Simulation summary

compound & symmetry & functional & shear modulus μ [GPa] & elastic modulus (E) [GPa] & transverse contraction ratio & ρ [g/cm³] & B [GPa] & universal anisotropy factor AU & experiment \\
\hline
PdFe3P8 & P2/m, #10 & r²SCAN & 131 & 312 & 0.19 & 5.38 & 162 & 0.86 & - \\
MoAlB MAB phase & Cmcm & r²SCAN & 154 & 377 & 0.22 & 6.41 & 225 & 0.32 & shear modulus 151.2 GPa (layered orthorhombic MoAlB, ceramic, 300 K, resonant ultrasound spectroscopy), Young's modulus 372.9 GPa (layered orthorhombic MoAlB, ceramic, 300 K, resonant ultrasound spectroscopy), density 6.373 g/cm³, bulk modulus 232.9 GPa (layered orthorhombic MoAlB, ceramic, 300 K, resonant ultrasound spectroscopy) \\
InZrHf2 & I4/mmm, #139 & r²SCAN & 59.0 & 149 & 0.26 & 10.6 & 104 & 0.65 & - \\
GaZn2AgO4 & I-42m, #121 & r²SCAN & 27.8 & 78.1 & 0.40 & 6.15 & 133 & 1.2 & - \\
C6H6N2O3 & P-1 & r2SCAN+rVV10 & 7.6 & 20.0 & 0.31 & 1.61 & 15.0 & 14 & - \\
GdNiAl4Ge2 & R-3m & r²SCAN & 64.4 & 157 & 0.22 & 5.24 & 93.5 & 0.18 & - \\
TiFeRuIr & F-43m & r²SCAN & 120 & 309 & 0.29 & 11.8 & 242 & 0.03 & - \\
TiNbFe4 & F-43m & r²SCAN & 93.7 & 235 & 0.25 & 7.52 & 158 & 0.14 & - \\